Computed values

According to DFT-r2SCAN, cubic RuAs3 (Im-3) has a shear modulus of 55 GPa and a Young's modulus of 143 GPa.
According to r2SCAN+rVV10, tetragonal TcGa2Sn (P42/mnm) has a volume of 19.4 Å³/atom.
According to r2SCANh, trigonal La14Ti12O45 (P312) has an electronic permittivity of 5.23.
At the DFT-r2SCAN level, rhombohedral Rb16HgZn4P8 (R-3m) (temperature: 300) shows a lattice thermal conductivity along c at 300 K by the Boltzmann equation in r2SCAN of 0.37 W/(m K).
At the r2SCAN+rVV10 level, the (100) surface of Tl3AsS3 (P213) shows a surface energy of 0.32 J/m2.
According to DFT-r2SCAN, cubic LaZn13 (Fm-3c) has a formation energy of -0.25 eV/atom. As measured, it has a formation enthalpy of -277.2 kJ/mol, or -0.2052 eV/atom (powder, 298 K, solution calorimetry in liquid tin).
According to DFT-r2SCAN, hexagonal Zr3Ru2CuIn3 (P-62m) has a net magnetic moment of 0.00 μB/atom.
According to r2SCANh, monoclinic Bi2Ti3O9 (C2/c) has a computed band gap of 3.27 eV.
According to r2SCAN+rVV10, rhombohedral Ca2MgTe3(11-20) (R-3m) has a surface energy of 0.68 J/m2.
At the r2SCAN, with independent particles level, cubic Ba4Pb3Ti4Nb4O24 (P-43m) (gap: HSE06) shows a thickness for an optical density of 3 at 193 nm of 72 nm, a film's refractive index n at 193 nm of 2.19 and a film's extinction coefficient k at 193 nm of 1.44.
At the DFT-r2SCAN level, Co4Pt5 (I4/mmm) shows a density of 16.41 g/cm³, an energy above competing phases of 38 meV/atom, a cohesive energy of 5.33 eV/atom and a states at Fermi level of 0.55 per eV per atom.
At the DFT-HSE06 level, orthorhombic In4AsP3 (Pmn21) shows a computed band gap of 1.22 eV.
According to DFT-r2SCAN, orthorhombic Ra2Pb(210) (Pnma) has a surface energy of 0.44 J/m2.
At the r2SCAN+rVV10 level, hexagonal lutetium oxyselenide (P63/mmc) shows a volume of 16.0 Å³/atom.
According to r2SCAN+D4, NiAs-type titanium(II) selenide (P63/mmc) has a net magnetic moment of 0.00 μB/atom.
At the DFT-r2SCAN level, Li5AgB6C6 (R-3m) shows a shear modulus of 117 GPa and a Young's modulus of 282 GPa.
According to vdW-DF3-opt2, 1T-TaS2 (P-3m1) has a density of 7.15 g/cm³, an energy above competing phases of 20 meV/atom and a states at Fermi level of 0.50 per eV per atom. Measurements on TaS2 (P-3m1) find a density of 7.16 g/cm³ (1s, x-ray).
At the derived from AMSET without the carriers' screening of phonons (r2SCAN's bands fitted to HSE06's, with spin-orbit coupling), and from the phonons' Boltzmann equation (r2SCAN+rVV10) level, monoclinic Au2SbAsTe2 (P21/c) (temperature: 300) shows a peak figure of merit with electrons at 600 K for the lattice scaled from 300 K of 2.70.
According to DFT-r2SCAN, monoclinic TiV5C6 (C2/m) has a shear modulus of 221 GPa and a Young's modulus of 535 GPa.
At the DFT-r2SCAN level, the (100) surface of K6AlAs2 (Ibam) shows a work function of 2.42 eV.
At the Boltzmann equation in r2SCAN level, ZnCo2O4 (Fd-3m) (temperature: 300) shows a mean lattice thermal conductivity at 300 K by the Boltzmann equation in r2SCAN of 57.73 W/(m K), a lattice thermal conductivity in its worst direction at 300 K by the Boltzmann equation in r2SCAN of 57.73 W/(m K), a ratio of the best direction's lattice thermal conductivity to the worst's at 300 K by the Boltzmann equation in r2SCAN of 1.00, a mean width of the phonons, as a share of their frequency, at 300 K by the Boltzmann equation in r2SCAN of 0.32 % and a share of the lattice thermal conductivity that is tunnelling between modes at 300 K by the Boltzmann equation in r2SCAN of 1.18 %.
At the DFT-HSE06 level, trigonal BaSrMg2Zn2P4 (P-3m1) shows a computed band gap of 1.62 eV.
According to Boltzmann equation in PET-MAD, on a structure that the potential relaxed and DFT didn't, trigonal KNaTa2O4 (P-3m1) (temperature: 300) has a share of the lattice thermal conductivity that is tunnelling between modes at 300 K by the Boltzmann equation in a learned potential of 0.37 %, a share of the heat-carrying phonons' scattering that is by four-phonon collisions at 300 K by the Boltzmann equation in a learned potential of 9.1 %, a free path beyond which half of the heat is carried at 300 K by the Boltzmann equation in a learned potential of 59.0 nm, a lattice thermal conductivity along a at 300 K by the Boltzmann equation in a learned potential of 47.36 W/(m K), a lattice thermal conductivity along b at 300 K by the Boltzmann equation in a learned potential of 47.36 W/(m K) and a lattice thermal conductivity along c at 300 K by the Boltzmann equation in a learned potential of 6.33 W/(m K).
At the DFT-r2SCAN level, orthorhombic lanthanum nickel dicarbide(102) (Amm2) (spin-paired calculation) shows a surface energy of 1.22 J/m2.